DFT results

Formula  Symmetry  Case  Method  Remark  Result  measured
Cd3Zn2Te5  I-4m2  (100) surface, 6.7 Å film  DFT (r2SCAN)  -  electron affinity (EA) 3.5 eV  -
Ta₃Nb₅Si₆  Amm2  -  DFT-PBEsol  -  density of states within about 0.4 eV of the Fermi energy 0.528 states/eV per atom; E_mix (ref. Nb₄Si₃ and Ta₄Si₃, both I4/mmm) 0.443 meV/atom  -
BaPd3Ga4  P4/mmm  -  r²SCAN+D3(BJ)-ATM  -  density of states within about 0.4 eV of the Fermi energy 0.421 states/eV per atom  -
YSi₂ (yttrium disilicide)  P6/mmm  palladium dopant on a silicon site, 1 in 16  hybrid DFT (HSE06)  -  density of states within about 0.4 eV of the Fermi energy 0.370 states/eV per atom  -
InBi (indium bismuthide)  P4/nmm  -  DFT (r2SCAN)  doubtful: it relaxed to a cell whose proportions differ from the given one's by over 8%  atomic volume 32 A^3/atom  volume = 29.88 Å³/atom (diffraction)
LaNi2Si2  P4/nmm  neutral La vacancy, 30-atom cell  DFT (r2SCAN)  -  mean radial shift ⟨Δr⟩ of the defect's first neighbours (negative if inward) -0.049 angstrom; maximum change in position of a host atom 0.152 angstrom  -
YPtPdIn  F4̄3m  -  DFT (r2SCAN)  -  unit-cell parameter a 6.753 angstrom  -
VCu₂  I4/mmm  -  DFT (r2SCAN)  -  formation enthalpy 0.1 eV per atom  -